When unstrained Cu2HgI4 (I-42m) is measured, the volume is 32.45 Å³/atom (diffraction). According to GFN1-xTB (tight binding), β-copper mercury iodide (uniaxial [110] strain of +2.4%) has an atomic volume of 34 Å³ per atom.
According to PBEsol, Sr<sub>2</sub>SnTiO<sub>6</sub> in No. 87 (biaxial ε<sub>∥</sub> = -1%, (100) plane) has an ε<sub>s</sub> of 29.
According to PET-MAD-S 1.6 (machine-learned potential), Na<sub>2</sub>NbNO<sub>6</sub> in No. 155 has an atomic volume of 14 Å³ per atom.
According to r2SCAN, VNbO<sub>4</sub> in No. 14 (treated as non-magnetic) has a computed band-gap energy of 0.0 eV.
As measured, WO3 (P4/nmm) has a = 5.303, c = 3.935 Å (diffraction). As measured, WO3 (P21/c) has a density of 7.16 g/cm³. According to PBEsol, tungsten(VI) oxide in No. 129 has a ρ of 6.907 g/cm^3, an avg. NN distance r<sub>NN</sub> of 1.837 angstrom, a unit-cell edge length a of 5.338 angstrom, a unit-cell parameter c of 3.913 angstrom and a d<sub>min</sub>(W–any atom) of 1.772 angstrom.
According to HSE06@PBE, Ge<sub>4</sub>SSe<sub>2</sub>Te in No. 6 (+1% [010] uniaxial strain, lateral dimensions fixed) has a computed band-gap energy of 0.9 eV.
According to PBEsol, bismuth-IV (biaxial ε<sub>∥</sub> = +1%, (100) plane) (remark: doubtful) has a strain energy per atom of 1.363 meV/atom.
At the rev-vdW-DF2 level, Sn<sub>2</sub>Ge<sub>2</sub>SSe<sub>3</sub> in No. 6 shows a shortest Se nearest-neighbour distance of 2.576 angstrom and a longest Se bond length in the first coordination shell of 2.802 angstrom.